PdPtNi2Ge2 in P4mm was studied in r2SCAN, where its a-axis length equals 3.625 angstrom, its cell length c equals 6.177 angstrom, its density equals 11.54 g/cc and its mean distance to the closest neighbouring atom equals 2.391 angstrom. Within r2SCAN, Ga2Al2PAs3 in Fmm2 is found to have an a-axis length of 7.951 angstrom, a lattice parameter b of 7.952 angstrom, a cell length c of 11.23 angstrom, a density of 4.202 g/cc, a mean distance to the closest neighbouring atom of 2.407 angstrom and an As–neighbour distance averaged over the 4 closest atoms of 2.451 angstrom. Within r2SCAN, SrScIn in P4/nmm is found to have an a-axis length of 5.034 angstrom, a cell length c of 7.664 angstrom, a density of 4.230 g/cc, a mean distance to the closest neighbouring atom of 3.116 angstrom and an In–neighbour distance averaged over the 4 closest atoms of 2.968 angstrom. Within r2SCAN, BaCa2Pb3S6 in C2/m is found to have an a-axis length of 7.335 angstrom, a lattice parameter b of 12.65 angstrom, a cell length c of 7.319 angstrom, a density of 5.347 g/cc, a mean distance to the closest neighbouring atom of 2.888 angstrom and a conventional-cell β of 109.4 deg. Within PBEsol, AgGeSiP3 in P1 is found to have an a-axis length of 3.757 angstrom, a lattice parameter b of 5.551 angstrom, a cell length c of 6.609 angstrom, a density of 4.206 g/cc, a mean distance to the closest neighbouring atom of 2.279 angstrom and a P–neighbour distance averaged over the 4 closest atoms of 2.348 angstrom. Within HSE06, BSi2As in I-42d is found to have an a-axis length of 5.071 angstrom, a cell length c of 10.02 angstrom, a density of 3.657 g/cc, a mean distance to the closest neighbouring atom of 2.112 angstrom, a shortest center-to-vertex distance in the As coordination polyhedron of 2.383 angstrom and a longest As–neighbour distance in the first coordination sphere of 2.383 angstrom. Ti8PbGe3 in Imm2 was studied in r2SCAN, where its a-axis length equals 4.568 angstrom, its lattice parameter b equals 10.88 angstrom, its cell length c equals 7.933 angstrom, its density equals 6.804 g/cc, its mean distance to the closest neighbouring atom equals 2.631 angstrom and its shortest center-to-vertex distance in the Ge coordination polyhedron equals 2.558 angstrom. NaTaOCl4 in C2 was studied in rVV10, where its a-axis length equals 12.38 angstrom, its lattice parameter b equals 3.881 angstrom, its cell length c equals 6.870 angstrom, its density equals 3.806 g/cc, its mean distance to the closest neighbouring atom equals 2.353 angstrom and its conventional-cell β equals 107.0 deg. AgCuIn2Te4 in I-42m (+2% biaxial strain in the (001) plane) was studied in r2SCAN, where its a-axis length equals 6.498 angstrom, its cell length c equals 12.33 angstrom, its density equals 5.814 g/cc, its mean distance to the closest neighbouring atom equals 2.679 angstrom, its shortest center-to-vertex distance in the Cu coordination polyhedron equals 2.587 angstrom and its longest Cu–neighbour distance in the first coordination sphere equals 2.587 angstrom. Within r2SCAN, LaCuO2 in P6_3/mmc ((0001) biaxial strain, ε = -0.5%) is found to have an a-axis length of 3.824 angstrom, a cell length c of 11.35 angstrom, a density of 5.418 g/cc, a mean distance to the closest neighbouring atom of 1.962 angstrom, a shortest center-to-vertex distance in the O coordination polyhedron of 1.804 angstrom and a longest O–neighbour distance in the first coordination sphere of 1.804 angstrom. Within r2SCAN, InAl3P2As2 in Amm2 is found to have an a-axis length of 4.008 angstrom, a lattice parameter b of 8.045 angstrom, a cell length c of 11.36 angstrom, a density of 3.697 g/cc, a mean distance to the closest neighbouring atom of 2.428 angstrom and a shortest center-to-vertex distance in the P coordination polyhedron of 2.396 angstrom. Within r2SCAN, chalcopyrite-type CuPN2 (uniaxial strain ε = +2.25% along [110]) is found to have an a-axis length of 4.508 angstrom, a cell length c of 7.590 angstrom, a density of 5.278 g/cc, a mean distance to the closest neighbouring atom of 1.756 angstrom, a shortest center-to-vertex distance in the P coordination polyhedron of 1.644 angstrom and a longest P–neighbour distance in the first coordination sphere of 1.647 angstrom. Experiment gives unstrained CuPN2 (I-42d) a = 4.503, c = 7.616 Å (powder X-ray diffraction). Within HSE06, cristobalite-type AlPO4 in I-4 is found to have an a-axis length of 5.088 angstrom, a cell length c of 7.406 angstrom, a density of 2.113 g/cc, a mean distance to the closest neighbouring atom of 1.555 angstrom, a shortest center-to-vertex distance in the P coordination polyhedron of 1.519 angstrom and a longest P–neighbour distance in the first coordination sphere of 1.519 angstrom. As measured, AlPO4 (P3121) has a density of 2.57 g/cm³ (printed as specific gravity). YScSb2 in R-3m was studied in r2SCAN, where its a-axis length equals 4.281 angstrom, its cell length c equals 20.94 angstrom, its density equals 5.656 g/cc and its mean distance to the closest neighbouring atom equals 2.997 angstrom. Within r2SCAN, ScAlN2 in P3m1 (uniaxial strain ε = -2.25% along [11-20]) is found to have an a-axis length of 3.316 angstrom, a cell length c of 5.238 angstrom, a density of 3.374 g/cc, a mean distance to the closest neighbouring atom of 1.933 angstrom, a shortest center-to-vertex distance in the Sc coordination polyhedron of 2.020 angstrom and a longest Sc–neighbour distance in the first coordination sphere of 2.160 angstrom. B5N3PAs in Imm2 was studied in r2SCAN, where its a-axis length equals 2.865 angstrom, its lattice parameter b equals 2.877 angstrom, its cell length c equals 20.23 angstrom, its density equals 4.021 g/cc, its mean distance to the closest neighbouring atom equals 1.730 angstrom and its shortest center-to-vertex distance in the As coordination polyhedron equals 1.937 angstrom.